Computed values

PBEsol run on trigonal NbWMo (P3m1) finished: ρ(300 K) = 4.0 μΩ-cm
PBEsol run on YZn2Ga2 (I4/mmm), at 4.5 GPa finished: average volume per atom = 16.8 Å³/atom
r²SCAN+D3(BJ) run on InGaSSe (P3m1), -1.5% biaxial strain in the (0001) plane finished: E(ε) − E(0) = 3.853 meV atom⁻¹, mean in-plane stress σ_∥ (positive = tensile) = -1.641 GPa
r²SCAN run on tetragonal SrCaTe2 (P4/mmm) (remark: without LO-TO splitting) finished: highest Γ-point phonon frequency = 144 cm-1
MACE-MPA-0 (machine-learned potential) run on monoclinic Sn4PbGeSi2 (Cm) finished: Hill shear modulus = 15.26 GPa, polycrystalline Young's modulus (Hill) = 41.04 GPa, Γ-point frequency of the computational cell's topmost phonon branch = 308.3 cm-1, mixing enthalpy with respect to C2/m Sn2GeSi and C2/m Sn2PbSi = 2.301 meV atom⁻¹, Poisson's ratio (Hill) = 0.344, isotropic aggregate V_P = 3.381 km/s
r²SCAN run on TaWN (P4/nmm) finished: average volume per atom = 12.4 Å³/atom
AM05 run on trigonal Zr6C (P-31m) (remark: doubtful: it includes the strain energy of another functional's geometry) finished: ΔH_f = -0.21 eV atom⁻¹
r²SCAN run on SnGeN2 (P63/mmc) (remark: without LO-TO splitting) finished: highest Γ-point phonon frequency = 749 cm-1
PBEsol run on rhombohedral ScRhZnCd3 (R3m) finished: average volume per atom = 17.6 Å³/atom
WC run on hexagonal Mn3Ge (P63/mmc), +2.4% biaxial strain in the (0001) plane finished: net spin moment = 2.23 μB/atom; vs measured: unstrained Mn3Ge (D0_22, I4/mmm): saturation moment per atom = 0.23 μB (298 K, composition Mn3.4Ge)
PBEsol run on GaAlPBi (Pmm2) finished: Hill shear modulus = 29.52 GPa, polycrystalline Young's modulus (Hill) = 75.76 GPa, Poisson's ratio (Hill) = 0.283, isotropic aggregate V_P = 4.217 km/s, transverse sound velocity v_t of the polycrystalline aggregate = 2.320 km/s, θ_D from the mean sound velocity = 261.6 K
HSE06 run on AgZn2GaSe4 (I-42m), +2.4% uniaxial strain along [110] finished: a = 5.923 Å, c lattice constant = 11.09 Å, density = 5.331 g cm⁻³, mean nearest-neighbour (NN) spacing = 2.465 Å, shortest Zn nearest-neighbour distance = 2.483 Å, maximum distance from Zn to its first-shell neighbors = 2.501 Å; vs measured: unstrained AgZn2GaSe4 (I-42m): a = 5.724, c = 11.337 Å (polycrystal, powder X-ray diffraction)
vdW-DF3-opt2 run on orthorhombic ZnHg3S4 (Amm2) finished: mixing enthalpy with respect to P42/mnm ZnS and P42/mnm HgS = 20.98 meV atom⁻¹
AM05 run on Mg3BeAs2O (P4/mmm) finished: mean density of states in a window of roughly ±0.2 eV centred on E_F = 0.105 states/eV per atom
SevenNet-0 (machine-learned potential) run on monoclinic WInO4 (P21/c), uniaxial [100] strain of -3.6%, laterally clamped finished: E(ε) − E(0) = 11.51 meV atom⁻¹, uniaxial stress (+ tensile, − compressive) = -8.220 GPa
r²SCAN run on Ti5Pd (Cmmm) finished: mean density of states in a window of roughly ±0.2 eV centred on E_F = 1.234 states/eV per atom, Drude ħω_p (rms average over x, y and z) = 3.594 eV, orientation-averaged ρλ product = 10.76 10⁻¹⁶ Ω m²
PET-OMat-S (machine-learned potential) run on cubic Ir2CuSn (Fm-3m) finished: isotropic aggregate V_P = 4.389 km/s, transverse sound velocity v_t of the polycrystalline aggregate = 2.126 km/s, θ_D from the mean sound velocity = 286.9 K
HSE12s run on tetragonal EuTi2Ir2 (I4/mmm), lattice fixed to that of CaTi2Ir2 finished: calculated E_gap = 0.00 eV
r²SCAN run on HfIrPtAu (Pmmm) finished: ΔH_f = -0.77 eV atom⁻¹
vdW-DF3-opt2 run on scrutinyite (PbO2) finished: average volume per atom = 13.9 Å³/atom; vs measured: volume = 13.49 Å³/atom (diffraction)
r²SCAN run on rhombohedral W3Mo (R-3m) finished: density = 16.97 g cm⁻³, mean nearest-neighbour (NN) spacing = 2.740 Å, a = 4.474 Å, c lattice constant = 10.96 Å, mean distance d_avg of the 8 nearest atoms from the Mo site = 2.740 Å
r²SCAN run on trigonal GaAl2NP2 (P3m1), -1% equibiaxial strain in (0001) finished: E(ε) − E(0) = 2.488 meV atom⁻¹, mean in-plane stress σ_∥ (positive = tensile) = -2.329 GPa
PET-MAD-S 1.6 (machine-learned potential) run on tetragonal ZrTa2CN2 (I4mm) finished: ΔH_f = -1.24 eV atom⁻¹
PET-OMat-S (machine-learned potential) run on chalcopyrite InGaP2 (I-42d) finished: mean phonon thermal conductivity κ_ph at a temperature of 300 K = 35.87 W/m·K, lattice thermal conductivity κ_⊥ (normal to c) at 300 K = 37.52 W/m·K, c-axis component of the lattice thermal conductivity tensor at 300 K = 32.57 W/m·K, mean phonon thermal conductivity κ_ph at 300 K, excluding phonon-isotope scattering = 36.65 W/m·K
HSE06+D3 run on 3R-GaSe, +1.6% uniaxial strain parallel to [1-100] (remark: doubtful: two programs disagree under rev-vdW-DF2) finished: calculated E_gap = 1.75 eV; vs measured: unstrained GaSe (R3m): band gap = 2.0 eV
LDA run on rhombohedral W2NiAl3 (R-3m), uniaxial [0001] strain of -4.5%, laterally clamped finished: mean density of states in a window of roughly ±0.2 eV centred on E_F = 0.383 states/eV per atom
mBEEF run on hexagonal Ba2Zn2SiGa (P-6m2) (remark: doubtful: it includes the strain energy of another functional's geometry) finished: ΔH_f = -0.37 eV atom⁻¹
SOGGA run on tetragonal MgAg2TiSe4 (I-4) finished: ΔH_f = -0.60 eV atom⁻¹
HSE12s run on monoclinic In3Al2SbSe6 (C2/m) finished: calculated E_gap = 0.18 eV
LAK run on cubic Cs2AuPbF6 (Fm-3m) (remark: doubtful: it includes the strain energy of another functional's geometry) finished: ΔH_f = -2.40 eV atom⁻¹
HLE16 run on tetragonal Cs3Au2Br (P4/mmm) finished: m_e* = 0.57 mₑ
LDA run on tetragonal HfTiMoZn (P4mm) finished: average volume per atom = 15.9 Å³/atom